calcium silver oxide CaAgO2 (#67), +1.2% uniaxial strain along [001]
functional: PBEsol
volume per atom: 13.2 Å^3/atom

Cu2SSe (#166)
functional: PBEsol
volume per atom: 15.0 Å^3/atom

Sr2TiNbO6 (P4/mmm)
functional: MACE-MPA-0 (machine-learned potential)
volume per atom: 13.0 Å^3/atom

CsFeLaO6Ta (#216)
functional: PET-OMat-S (machine-learned potential)
volume per atom: 13.5 Å^3/atom

AlBaGeH (#156)
functional: PET-MAD-S 1.6 (machine-learned potential)
volume per atom: 21.5 Å^3/atom
experiment: volume = 21.32 Å³/atom (300 K, diffraction)

tantalum pentoxide (#139), at 10 GPa
functional: LDA
volume per atom: 17.2 Å^3/atom
experiment: Ta2O5 (Pmmm) at ambient pressure: volume = 12.73 Å³/atom (diffraction)

barium nickel chromium oxide Ba5Ni2CrO10 (#139)
functional: PBE+U
volume per atom: 16.2 Å^3/atom

copper scandium aluminum oxide Cu2ScAlO4 (#164)
functional: SevenNet-l3i5+D3(BJ) (machine-learned potential)
volume per atom: 11.3 Å^3/atom

cesium vanadium niobium oxide CsV3NbO9 (#31)
functional: PBE+U
volume per atom: 13.6 Å^3/atom

Pt3PdZn4 (Pmm2), +1.5% biaxial strain in the (001) plane
functional: PBEsol
volume per atom: 14.2 Å^3/atom

O5SbTa (#38)
functional: revPBE
volume per atom: 14.3 Å^3/atom

strontium tin silicide SrSn2Si2 (#164)
functional: PBE
volume per atom: 27.4 Å^3/atom